First-principles data

* Au1 Pt2 Zn7 (P3m1, trigonal): r²SCAN+D3(BJ)-ATM+SOC average DOS within approximately ±0.2 eV of the Fermi level 0.283 states/eV per atom
* Ag2 Ge1 S3 (Cm, monoclinic): DFT (PBEsol) average DOS within approximately ±0.4 eV of the Fermi level 0.124 states/eV per atom
* ordered ZrTiGe0.5Si0.5 (P4mm, tetragonal), point defect Al_Si, 1 out of 4: PET-MAD-S 1.6 (machine-learned potential) substitutional energy 1.42 eV
* Cu3 Mg2 Si4 Sr2 Zn1 (Cm, monoclinic): AM05 (remark: doubtful: it includes the strain energy of another functional's geometry) ΔHf -0.29 eV per atom
* lanthanum yttriate (R-3, rhombohedral): SCAN (remark: doubtful: it includes the strain energy of another functional's geometry) ΔHf -3.84 eV per atom
* Ir1 Si1 Y1 (Pnma, orthorhombic), point defect Hf_Y, 25% Hf doping: DFT (r2SCAN) average DOS within approximately ±0.4 eV of the Fermi level 0.368 states/eV per atom
* Pt3 Se8 Ta1 (P-3m1, trigonal), neutral point defect v_Se (site 2 of 4), 36 atoms per supercell: OFR2 average DOS within approximately ±0.4 eV of the Fermi level 0.330 states/eV per atom
* B4 Ti3 (C2/m, monoclinic), point defect Cd_Ti (7-fold site), 1 out of 15: DFT (PBEsol) substitutional energy 3.70 eV
* Ru5Ir6Co (Immm): DFT (r2SCAN) ΔHf -0.01 eV per atom
* Al1 Rh1 U1 (P-62m, hexagonal): rVV10 average DOS within approximately ±0.4 eV of the Fermi level 1.537 states/eV per atom, spin polarisation in the vicinity of the Fermi level 49.26 %, maximum local spin moment 1.786 μB [lab value: ordered moment 0.94 μB (ZrNiAl type, for U, polarized neutron diffraction)]
* ordered Sn0.5Ge0.5Si2N4 (Pm, monoclinic): hybrid DFT (HSE06) calculated largest Eg near the Fermi energy 4.283 eV, calculated energy separation between the highest filled and lowest empty states 4.283 eV
* germanium(II) telluride, atomically thin sheet: DFT (PBEsol) E_vac − E_CBM 3.62 eV
* La1 Mg2 Si2 (P4/mmm, tetragonal), point defect Zn_Si, 1 out of 16: DFT-LDA (remark: doubtful: it includes the strain energy of another functional's geometry) substitutional energy 0.44 eV
* (110) vanadium monoboride surface (I41/amd, tetragonal), slab thickness = 6.3 Å: DFT (r2SCAN) average DOS within approximately ±0.2 eV of the Fermi level 0.481 states/eV per atom
* (100) orthorhombic silver indium disulfide surface, slab thickness = 10.5 Å: vdW-DF2 calculated Eg 0.83 eV [lab value: bulk AgInS2 (Pna21): band gap 1.98 eV (300 K, polarized electroreflectance)]
* Bi1 Ge1 Te3 (P-31m, trigonal), atomically thin sheet, 2-layer-thick film: HSE06+D3(BJ) electron effective mass m* 0.11 m0